Formula, Symmetry, Case, experimental value, Method, Remark, Result
IrIn₂ intermetallic, "Fm-3m, cubic", -, -, DFT-r2SCAN, -, volume 21.4 Å³/atom
In3GaSe4, Pm-3m, -, -, MACE-MPA-0 (machine-learned potential), -, shear modulus (Hill average) 18.99 GPa; Young's modulus (Hill average) 49.42 GPa; highest zone-centre vibration of the computed cell 130.7 cm⁻¹; energy of mixing from InSe and GaSe in the Fm-3m structure 6.063 meV/atom; Poisson's ratio (Hill average) 0.301; longitudinal speed of sound in a polycrystal 3.336 km/s
HfN₂OZr, "I4mm, tetragonal", -, -, r2SCAN+SOC, doubtful, hole mass (harmonic mean over directions) 0.603 m_e
Ca₃CuN₂O, "P4/mmm, tetragonal", "(110) facet, d_slab = 4.9 Å", -, DFT-r2SCAN, -, mean distance to the nearest neighbour 2.080 Å; distance between the film's outermost nuclei 2.543 Å; shortest distance between two atoms 1.799 Å
Ta3W3Mo2, P-1, "neutral Mo-on-Ta antisite (next to 8 W), 32-atom cell, from the pure elements", -, r2SCAN+SOC, doubtful: it includes the strain energy of another functional's geometry, formation energy 0.19 eV
As₂Sc₃Se, "Immm, orthorhombic", "(001) facet, d_slab = 11.5 Å", -, DFT-HSE06, doubtful: it includes the strain energy of another functional's geometry, surface energy 1.65 J/m2
NbMoS₄ (niobium molybdenum sulfide), "Pmmn, orthorhombic", -, -, rev-vdW-DF2, -, formation energy -1.11 eV/atom
CsAlTe₂ (cesium aluminum telluride), "I4/mcm, tetragonal", "(101) facet, d_slab = 13.9 Å", -, vdW-DF3-opt2, doubtful: it includes the strain energy of another functional's geometry, surface energy 0.35 J/m2
Ti₂PtNiAl₂ intermetallic, "P-6m2, hexagonal", "neutral Ti(Pt), supercell size: 36 atoms", -, DFT-r2SCAN, -, mean outward shift of the defect site's first shell of neighbours 0.029 Å; largest shift of a host atom 0.160 Å
C₂HfNTi₂, "P3m1, trigonal", "neutral Va(C) (next to 6 Ti), supercell size: 54 atoms", -, DFT-PBEsol, -, density of states within about 0.4 eV of the Fermi level 0.243 states/eV per atom
BaHfS3, Cmmm, "Nb substituting for Hf, 1 in 6", -, DFT-PBEsol, doubtful, substitution energy 2.07 eV
VCrIr6, P-6m2, "neutral V-on-Ir antisite (site 1 of 2), 24-atom cell", -, DFT-r2SCAN, -, mean outward shift of the defect site's first shell of neighbours -0.017 Å; largest shift of a host atom 0.050 Å
InSn2, I4/mmm, "(001) surface, 7.4 Å film", -, WC, -, work function 3.88 eV
ordered Cs₀.₅Rb₀.₅CdP, "P-3m1, trigonal", "C(P), 1 out of 8", -, DFT-r2SCAN, "doubtful: the moment doesn't fit the electron count, so bands are partly filled on this k-mesh", net spin moment of the cell 0.535 μB; largest spin moment on one atom 0.141 μB
Ba₂Au₄Ga₃Sn intermetallic, "P-4m2, tetragonal", "neutral Va(Ba), 30-atom supercell, referenced to the pure elements", -, SOGGA11, doubtful: it includes the strain energy of another functional's geometry, formation energy 3.31 eV
CaLa₅Au₆ intermetallic, "Immm, orthorhombic", "(001) facet, d_slab = 15.7 Å", -, DFT-r2SCAN, -, work function 2.75 eV
pyrite-type RuS₂, -, "(110) facet, d_slab = 3.9 Å", bulk RuS2 (Pa-3): band gap 1.4 eV, DFT-PBEsol, -, calculated band gap 0.15 eV
AgTeI, C2/m, "(010) surface, 8.4 Å film", -, DFT-HSE06, -, work function 5.43 eV
ordered Mg₀.₂₅Cd₀.₇₅Se₀.₂₅Te₀.₇₅, "R3m, rhombohedral", "neutral Se(Te) (site 1 of 3), supercell size: 32 atoms", -, DFT-PBEsol, -, calculated widest gap near the Fermi level 0.669 eV; calculated gap between filled and empty levels 0.669 eV
CN₃Ti₈, "P-4m2, tetragonal", "neutral Va(N) (site 2 of 2), 24-atom supercell, referenced to the pure elements", -, PET-MAD-S 1.6 (machine-learned potential), -, formation energy 4.98 eV
MgAgZn intermetallic, "P-6m2, hexagonal", "Li(Zn), 1 out of 12", -, r2SCAN+D4, -, density of states within about 0.4 eV of the Fermi level 0.264 states/eV per atom
Cs2K2Zn4SbP3, Cm, -, -, DFT-r2SCAN, -, density 4.034 g/cm³; mean distance to the nearest neighbour 2.797 Å; lattice constant a 23.27 Å; lattice constant b 4.196 Å; lattice constant c 7.283 Å; β of the conventional cell 108.2 °
GaSe, P-6m2, -, "band gap 1.96 eV (2H epsilon layered hexagonal, 300 K, photoconductivity spectroscopy)", HISS, -, calculated widest gap near the Fermi level 2.225 eV; calculated gap between filled and empty levels 2.225 eV
Mn₂IrO₄ (manganese iridium oxide), "Cmmm, orthorhombic", -, -, SevenNet-0 (machine-learned potential), -, volume 12.8 Å³/atom
GdB₄ (gadolinium boride), "P4/mbm, tetragonal", -, "ordered moment 7.14 μB (single crystal, for Gd, low temperature, 11B-enriched, spherical neutron polarimetry)", GAM, -, density of states within about 0.4 eV of the Fermi level 0.311 states/eV per atom; spin polarisation near the Fermi level -61.46 %; largest spin moment on one atom 6.696 μB
MgRh₂BiO₆ (magnesium rhodium bismuth oxide), "R3, rhombohedral", "neutral Va(O) (3-fold site), 40-atom supercell, referenced to the pure elements", -, DFT-HSE06, doubtful: it includes the strain energy of another functional's geometry, formation energy 2.92 eV
K₂Te₃ (potassium telluride), "Pnma, orthorhombic", "Se(Te) (6-fold site), 1 out of 24", -, DFT-HSE06, -, substitution energy 0.07 eV
Sr3Mg2, P4/mmm, "neutral Sr vacancy (site 4 of 4), 40-atom cell, Mg-rich", -, SevenNet-0 (machine-learned potential), -, formation energy 0.72 eV
ZrRh₈Sb₂ (zirconium rhodium antimonide), "Immm, orthorhombic", -, -, DFT-HSE06, doubtful: it includes the strain energy of another functional's geometry, formation energy -0.59 eV/atom
Ta₆Nb₅ intermetallic, "C2/m, monoclinic", "(100) facet, d_slab = 11.7 Å", -, HISS, -, density of states within about 0.2 eV of the Fermi level 0.932 states/eV per atom
Ti₂HfNb₂C₅ (titanium hafnium niobium carbide), "R3m, rhombohedral", "Ta(Nb) (site 2 of 2), 1 out of 8", -, DFT-HSE06, -, density of states within about 0.4 eV of the Fermi level 0.198 states/eV per atom
MgCdZnTe3, Imm2, "(010) surface, 11.2 Å film", -, mTASK, -, electron affinity 2.52 eV